When tetragonal TiSiO$_{4}$ (space group I4$_{1}$/a) is calculated with PBEsol, the volume is 8.8 Å³/atom.

We ran PBEsol on hexagonal V$_{2}$W$_{3}$N$_{5}$ (space group P$\bar{6}$m2) and found that its volume is 9.4 Å³/atom.

When orthorhombic Na$_{2}$FeBr$_{4}$ (space group Cmmm) is calculated with optB88-vdW, the volume is 27.0 Å³/atom.

We ran optPBE-vdW on Sn3Ge3Si2 (space group Pmm2) and found that its volume is 27.7 Å³/atom.

We ran PET-OMAD-S+D3(BJ) (machine-learned potential) on monoclinic Ag$_{2}$HgGeSe$_{3}$Te (space group Cm) (at 2 GPa) and found that its volume is 23.8 Å³/atom.

When monoclinic Ag$_{2}$InGaSe$_{2}$Te$_{2}$ (space group C2) (+3% biaxial strain in the (001) plane) is calculated with PBEsol, the volume is 29.4 Å³/atom.

When monoclinic wolframite-type CuWO$_{4}$ (space group P2/c) (+1% biaxial strain in the (010) plane) is calculated with r²SCAN (remark: not the ground state), the volume is 11.0 Å³/atom. When unstrained CuWO4 (P-1) is measured, the volume is 11.10 Å³/atom (diffraction).

We ran MACE-MPA-0 (machine-learned potential) on Zr2WN3 (space group Immm) and found that its volume is 11.5 Å³/atom.

When cubic Sr$_{2}$InTaO$_{6}$ (space group Fm$\bar{3}$m) is calculated with PET-OMat-S (machine-learned potential), the volume is 14.1 Å³/atom. When Sr2InTaO6 (Fm-3m) is measured, the volume is 13.84 Å³/atom (diffraction).

We ran HSE06 on monoclinic SnSi$_{2}$Ge (space group Cm) and found that its volume is 24.0 Å³/atom.

When kesterite CuAgZnSnS$_{4}$ is calculated with LDA, the volume is 20.2 Å³/atom.

When VMnGa (space group I4mm) (-0.75% uniaxial strain along [001]) is calculated with PET-OMat-S (machine-learned potential), the volume is 12.8 Å³/atom.

We ran OFR2 on tetragonal La$_{2}$AuAl$_{7}$ (space group P$\bar{4}$m2) and found that its volume is 20.5 Å³/atom.

When Ta2MoN3 (space group P-62c) is calculated with OFR2, the volume is 11.2 Å³/atom.

We ran GFN1-xTB (tight binding) on SiGe (space group P-4m2) and found that its volume is 23.1 Å³/atom.

We ran PBEsol on hexagonal Au$_{3}$InSb (space group P$\bar{6}$m2) and found that its volume is 21.7 Å³/atom.

When orthorhombic Cu$_{2}$CdGeS$_{2}$Se$_{2}$ (space group Fmm2) (-2.4% biaxial strain in the (001) plane) is calculated with HSE06, the volume is 21.3 Å³/atom.

We ran r2SCAN-L on tetragonal Rh$_{5}$Ni (space group P4/mmm) (+1% uniaxial strain along [001]) and found that its volume is 13.6 Å³/atom.

We ran PBEsol on Ba2PdPtH8 (space group C2/m) and found that its volume is 13.6 Å³/atom.

When WAl4 (space group I4/m) is calculated with PBEsol, the volume is 15.1 Å³/atom.

When rhombohedral AlB$_{3}$As$_{4}$ (space group R3m) (at 8 GPa) is calculated with PBEsol, the volume is 14.6 Å³/atom.

When tetragonal MgSc$_{4}$Zr (space group P4/mmm) is calculated with vdW-DF2, the volume is 24.4 Å³/atom.

We ran BLYP on rhombohedral Zr$_{2}$VMo$_{2}$ (space group R$\bar{3}$m) and found that its volume is 18.4 Å³/atom.

We ran r²SCAN on cubic PtInSn (space group F$\bar{4}$3m) and found that its volume is 22.2 Å³/atom.